DFT results

| compound | space group | case | theory | remark | result | expt. |
|---|---|---|---|---|---|---|
| BaF6Os | No. 166 | - | B3LYP | - | maximum local spin moment 1.042 μ_B | - |
| CoCu2I4 | No. 42 | +2.25% biaxial strain in the (001) plane | HLE16 | - | maximum local spin moment 2.276 μ_B; median photon energy hν for optical transitions 5.171 eV | - |
| Mo2Pt2Se5Te3 | No. 6 | on the lattice of Hf2Pt2Se5Te3 | hybrid DFT (HSE06) | - | maximum local spin moment 1.337 μ_B | - |
| defect chalcopyrite Ga2MnSe4 | - | spins up-down-up-down | SOGGA | - | maximum local spin moment 4.155 μ_B; ΔE vs. the calculation with initially parallel spins -12.56 meV per Mn atom | Ga2MnSe4 (I-4): ordered moment = 4.8 μB (for Mn, neutron powder diffraction at 4.2 and 3 K) |
| Cd2FeHgTe4 | No. 25 | - | hybrid DFT (HSE06) | - | maximum local spin moment 3.524 μ_B | - |
| GdHO2 | P21/m | - | DFT (r2SCAN) | - | maximum local spin moment 6.753 μ_B | - |
| BaCaCoMnO5 | No. 139 | +1% uniaxial strain along [001] | hybrid DFT (HSE06) | - | maximum local spin moment 3.492 μ_B | - |
| Mn2NiO6Ti | No. 146 | - | hybrid DFT (HSE06) | - | maximum local spin moment 4.304 μ_B | - |
| CCe2N2O2 | No. 164 | on the lattice of Sm2CN2O2 | DFT (r2SCAN) | - | maximum local spin moment 0.900 μ_B | - |
| NbO6TaV | No. 102 | spins alternating (001) planes | rSCAN | - | maximum local spin moment 2.330 μ_B | - |
| SrRuFeO6 | P-31c | -4.5% biaxial strain in the (0001) plane | DFT (PBEsol) | doubtful: two programs disagree under PBEsol | maximum local spin moment 1.735 μ_B; elastic strain energy 42.21 meV/atom | - |
| Ag3RuF7 | Cm | - | hybrid DFT (HSE06) | - | maximum local spin moment 1.367 μ_B | - |
| rhombohedral BiFeO3 | - | - | TM | - | maximum local spin moment 3.777 μ_B | ordered moment = 3.75 μB (R3c, for Fe) |
| NiO4P | No. 109 | - | DFT (PBEsol) | - | maximum local spin moment 0.810 μ_B | - |
| CaCo2MgSi2 | No. 164 | - | SCAN+rVV10 | - | maximum local spin moment 0.671 μ_B | - |
| CaCoF5 | No. 12 | -3% biaxial strain in the (001) plane, other dimensions held | DFT (PBEsol) | doubtful: the cell isn't fully relaxed | maximum local spin moment 3.033 μ_B; elastic strain energy 26.75 meV/atom; average in-plane stress (tensile positive) -8.553 GPa | - |
| MnSe4Ti2 | No. 12 | spins up-up-down | DFT (r2SCAN) | - | maximum local spin moment 3.901 μ_B; ΔE vs. the calculation with initially parallel spins 75.56 meV per Mn atom | - |
| Mg2MnIBr5 | Cm | spins alternating (001) planes | PBEsol+SOC | - | maximum local spin moment 4.385 μ_B; maximum on-site orbital magnetic moment (absolute value) 0.016 μ_B | - |
| CrF4Sr | No. 140 | spins alternating (101) planes | DFT (r2SCAN) | - | maximum local spin moment 3.729 μ_B; E − E(FM start) 1.33 meV per Cr atom | - |
| FePd3 | No. 59 | spins up-down-up-down | LDA (VWN) | - | maximum local spin moment 3.178 μ_B; total energy with respect to the ferromagnetically initialised state 145.7 meV per Fe atom | FePd3 (Cu3Au (L1_2) type, ordered, Pm-3m): ordered moment = 3 μB (for Fe, extrapolated to 0 K, neutron diffraction and magnetization) |
| F6FeGaRb | No. 149 | +3.6% shear strain between [0001] and [1-100] | mTASK | - | maximum local spin moment 3.821 μ_B | - |
| SrCrO2 | P4/mmm | +2% biaxial strain in the (100) plane, other dimensions held | vdW-DF2 | - | maximum local spin moment 3.172 μ_B | - |
| Cl6KMnNa | No. 5 | spins parallel | DFT (r2SCAN) | - | maximum local spin moment 2.900 μ_B | - |
| MnS | No. 186 | on the lattice of MgS | hybrid DFT (HSE06) | - | maximum local spin moment 4.542 μ_B | unstrained MnS (wurtzite, P63mc): ordered moment = 5 μB (for Mn) |
| SrFeBi2O6 | R3 | spins 120° spiral | AM05 | - | maximum local spin moment 3.524 μ_B; total energy with respect to the ferromagnetically initialised state 5.390 meV per Fe atom | - |
| CrF6Ni | No. 148 | - | WC | - | maximum local spin moment 1.924 μ_B | - |
| Na2MnS2 | Ibam | on the lattice of Na2CoS2 | hybrid DFT (HSE06) | doubtful: it relaxed to a cell whose proportions differ from the given one's by over 8% | maximum local spin moment 4.393 μ_B | - |
| CrLiO2 | No. 12 | - | DFT (PBEsol) | - | maximum local spin moment 2.606 μ_B | CrLiO2 (R-3m): ordered moment = 2.68 μB (for Cr, give or take 0.13) |
| ordered MoBr3.5Cl0.5 | No. 8 | - | DFT (r2SCAN) | - | maximum local spin moment 0.796 μ_B | - |
| Mg2Mn2S3Se | No. 8 | +1% uniaxial strain along [001] | TASK | - | maximum local spin moment 4.509 μ_B | - |
| FeLa2O6Zn | No. 148 | - | hybrid DFT (HSE06) | doubtful: the run may have ended in a false, metastable or unconverged electronic or spin state | maximum local spin moment 2.124 μ_B | - |
| Ba2MnS6U | No. 225 | +0.5% uniaxial strain along [110] | DFT (PBEsol) | - | maximum local spin moment 3.642 μ_B; elastic strain energy 0.133 meV/atom; uniaxial stress σ (positive in tension) 0.360 GPa | - |